DFT results

Cu2CdGeS4 (#121); HSE06; computed bandgap energy: 1.7 eV [expt.: Cu2CdGeS4 (Pmn21): band gap = 2.04 eV (powder, external quantum efficiency edge)]
LaIrGa5 (P4/mmm); HSE03; computed bandgap energy: 0.0 eV
LaZnAl2Ge (Fmm2); PBEsol; computed bandgap energy: 0.0 eV
scheelite-type ScVO4 (#88), (001) biaxial strain, ε_∥ = +1.5%, ε_⊥ = 0; vdW-DF2; computed bandgap energy: 2.2 eV [expt.: unstrained ScVO4 (I41/amd): optical gap = 3.49 eV (77 K, lowest band of the luminescence excitation spectrum)]
BaZnOS (#156); GW (G0W0@HSE06); computed bandgap energy: 4.0 eV [expt.: BaZnOS (Cmcm): band gap = 3.9 eV (powder, diffuse reflectance)]
Al4PN3 (#215); LDA; computed bandgap energy: 0.0 eV
ZrTaW8 (#2); HSE06; computed bandgap energy: 0.0 eV
ordered GaP0.25Sb0.75 (#156), using the In4PSb3 cell parameters; r2SCAN; computed bandgap energy: 0.0 eV
Ti4N (Pm-3m), on the lattice of Zr4N; TM; computed bandgap energy: 0.0 eV
B4PBiSb2 (R3m); GW (G0W0@HSE06); computed bandgap energy: 0.9 eV
TiSiO4 (Cmmm), on the lattice of SnSiO4; evGW0@r2SCAN; computed bandgap energy: 3.1 eV
Zr2NbN3 (#71); SOGGA; computed bandgap energy: 0.0 eV
Rh2AlSi2 (#12); PBEsol+DMFT; computed bandgap energy: 0.0 eV
LaCu2Ge2 (#139); rMS-RPBEl; computed bandgap energy: 0.0 eV
Ga4Al3Sb4As3 (#160); HSE06; computed bandgap energy: 0.3 eV
BaCaCu4In2 (#25); HSE06; computed bandgap energy: 0.0 eV
ordered In1.5Al0.5S3 (#8); HSE06+D3(BJ); computed bandgap energy: 1.5 eV
MgO (#156); GW (G0W0@HSE06); computed bandgap energy: 6.7 eV [expt.: MgO (rocksalt, Fm-3m): band gap = 7.5 eV (direct)]
ordered Cd0.75Zn0.25Te (#38), uniaxial strain ∥ [100]: +3%; PBE0-1/3; computed bandgap energy: 2.7 eV
Ru5Cu (P-62m); r2SCAN; computed bandgap energy: 0.0 eV
Ti2Ru3Bi2 (#160), using the Ti2Ru3Sb2 cell parameters; mTASK; computed bandgap energy: 0.7 eV
La2MnCoSi6 (#38); HSE06; computed bandgap energy: 0.0 eV
Al2WO6 (P-31m), -2.4% biaxial strain in the (0001) plane; WC; computed bandgap energy: 2.7 eV
Sr5CaAg4Li2 (#12); HSE06; computed bandgap energy: 0.0 eV
LiRhTe2 (#166); PBEsol; computed bandgap energy: 0.0 eV
Zn5Se3STe (Cm), +2% biaxial strain in the (001) plane; evGW0@r2SCAN; computed bandgap energy: 2.5 eV
YAgTeSe (#35); PBE0; computed bandgap energy: 2.1 eV
AuGaSSe (#24); HSE06; computed bandgap energy: 0.8 eV
LuSF (#63); LDA; computed bandgap energy: 2.2 eV
ScHfCuZn (#99); HSE06; computed bandgap energy: 0.0 eV
Ru4Zn2SnGe (#123); HSE06; computed bandgap energy: 0.0 eV
Ta4ZnC2P (#187); HSE06; computed bandgap energy: 0.0 eV